Calculations on Be2P2Se6 (R-3, rhombohedral) with r2SCAN+rVV10 yield a volume of 20.9 Å³/atom.

With r2SCAN+rVV10, we obtain for Bi2TeCl (R-3m, rhombohedral) a volume of 33.7 Å³/atom.

With HSE06+D3, we obtain for the calcium beryllium arsenide CaBe2As2 (P-3m1, trigonal) a volume of 16.7 Å³/atom.

With DFT-r2SCAN, we obtain for the manganese oxide Mn2O3 (R-3, rhombohedral) a volume of 10.0 Å³/atom. In experiments on Mn2O3 (Ia-3), the volume is 10.45 Å³/atom (diffraction).

With DFT-PBE, we obtain for Y3GaGe2 (Cmcm) a volume of 23.3 Å³/atom.

With DFT-r2SCAN, we obtain for the Na-Au-Bi compound Na2AuBi (Cmcm, orthorhombic) a volume of 26.7 Å³/atom.

With r2SCAN+rVV10, we obtain for Rb2H (R-3m) a volume of 43.5 Å³/atom.

Calculations on RbScF4 (P4/mmm) with DFT-r2SCAN yield a volume of 18.0 Å³/atom.

Calculations on the cesium mercury iodide CsHg2I5 (I4/mcm, tetragonal) with r2SCAN+rVV10 yield a volume of 45.4 Å³/atom.

With r2SCAN+rVV10, we obtain for Rb2Cu2ZrSe4 (C222) a volume of 26.3 Å³/atom.

Calculations on Sr2ICl3 (Pn-3m) with r2SCAN+rVV10 yield a volume of 32.0 Å³/atom.

Calculations on Cs2KSbS4 (I-42m, tetragonal) with r2SCAN+rVV10 yield a volume of 33.5 Å³/atom.

With rev-vdW-DF2, we obtain for BeICl (C2/c, monoclinic) a volume of 28.9 Å³/atom.

With r2SCAN+rVV10, we obtain for the potassium titanium chloride K2TiCl6 (I4/m, tetragonal) a volume of 25.3 Å³/atom. When K2TiCl6 (Fm-3m) is measured, the volume is 26.08 Å³/atom (diffraction).

With DFT-r2SCAN, we obtain for iridarsenite (IrAs2) (P21/c) a volume of 17.6 Å³/atom. Experimentally, it has a volume of 17.34 Å³/atom (diffraction).

With rev-vdW-DF2, we obtain for Bi2SI (R-3m, rhombohedral) a volume of 33.3 Å³/atom.